First-principles data

Calculations on Nb3Se4 (space group P63/m, No. 176) with r²SCAN yield a mean atomic volume of 22.0 Å³ per atom. Experimentally, it has a volume of 21.48 Å³/atom (diffraction).